HfTiGe2Si2(110) (F222), 4.4-Å-thick slab
functional: PBE
density of electronic states g(E) within roughly 0.2 eV on either side of the Fermi level: 0.589 states/eV per atom

body-centered cubic elemental tantalum
functional: LDA
atomic volume: 17.2 A^3/atom
experiment: volume = 18.01 Å³/atom (diffraction)